Computed values

* tetragonal CeC2 (I4/mmm): BLYP formation energy from the elements -0.28 eV atom⁻¹; vs expt.: formation enthalpy = -97.1 kJ/mol (tetragonal, 298 K)
* spinel ZnCr2S4 (Fd-3m): DFT-HSE06 NAC-corrected ω_max at Γ 405 cm^-1
* trigonal ZrSeS (P3m1): DFT-HSE06 formation energy from the elements -1.65 eV atom⁻¹
* Ce7Ni3 (P63mc): AM05 m_spin(Ce) 0.00 Bohr magnetons
* B20 CrSi: PBE0 lattice parameter a 4.654 angstrom; vs expt.: a = 4.62 Å (B20 (FeSi type))
* rock-salt TiC: DFT (LDA) lattice parameter a 4.261 angstrom; vs expt.: a = 4.327 Å (NaCl type, bulk)
* monoclinic KPb₂Cl₅ (P2₁/c): r2SCAN+D3 (remark: it relaxed far from the starting structure; without LO-TO splitting) maximum zone-center phonon frequency (no LO-TO splitting) 220 cm^-1
* monoclinic EuPO₄ (P2₁/c): DFT-HSE06 theoretical Eg 2.95 eV
* karrooite (MgTi₂O₅) (Cmcm): revTPSS theoretical Eg 2.93 eV; vs expt.: band gap = 3.4 eV (pseudobrookite)
* monoclinic LiCrGe₂O₆ (P2₁/c): vdW-DF2 K0 93 GPa
* orthorhombic SrGa₂S₄ (Fddd): PBE+D3 atomic volume 23.1 Å³ per atom
* Gd3Ga5O12 (Ia-3d): BEEF-vdW K0 146 GPa; vs expt.: bulk modulus = 171.9 GPa (garnet, single crystal, 298 K, Hill average of single-crystal constants, adiabatic, ultrasonic pulse)
* chalcopyrite LiGaTe₂: RPBE formation energy from the elements -0.65 eV atom⁻¹
* BaV6O11 (P63/mmc): PBE+D3 (remark: in its own antiferromagnetic order) magnetic moment per atom 0.00 μ_B/atom
* orthorhombic VOCl (Pmmn): r2SCAN0 m_spin(V) 1.54 Bohr magnetons; vs expt.: ordered moment = 1.3 μB (for V, 2 K, neutron powder diffraction)
* L12 NbRh₃: HSEsol formation energy from the elements -0.72 eV atom⁻¹
* Zr2Co (I4/mcm): r2SCANh lattice parameter a 6.340 angstrom, unit-cell edge length c 5.710 angstrom; vs expt.: a = 6.367, c = 5.513 Å (CuAl2 type)
* rock-salt AgF (Fm-3m): AM05 (remark: the same as its TO mode, since it is a metal in this method) ωLO(Γ) 174 cm^-1; vs expt.: zone-centre LO phonon = 9.6 THz (NaCl structure)
* kagome-staircase Ni₃V₂O₈: PBEsol, Reuss's bound at 300 K, on the crystal relaxed again in that K0 144 GPa; vs expt.: bulk modulus = 139 GPa (orthorhombic kagome staircase, 298 K, third-order Birch-Murnaghan fit, synchrotron X-ray diffraction)
* huntite-type GdFe₃(BO₃)₄: r2SCAN+rVV10 atomic volume 9.9 Å³ per atom; vs expt.: volume = 9.87 Å³/atom (297 K, diffraction)
* K2NiF4-type Sr₂TiO₄: HSE06+D3 atomic volume 13.1 Å³ per atom; vs expt.: volume = 13.58 Å³/atom (diffraction)
* LiN3 (C2/m): MS2 shear modulus of a randomly oriented polycrystal 13.9 GPa, isotropic Young's modulus 36.5 GPa, Poisson's ratio (polycrystalline average) 0.316, elastic tensor component C11 63.1 GPa, elastic tensor component C12 16.6 GPa, elastic tensor component C13 6.4 GPa
* rhombohedral CsIO₃ (R3m): revTPSS atomic volume 20.8 Å³ per atom; vs expt.: volume = 20.37 Å³/atom (296 K, diffraction)
* ilmenite-type NiTiO₃: PBEsol+U (remark: on the crystal relaxed again in that) ion-clamped dielectric constant 5.86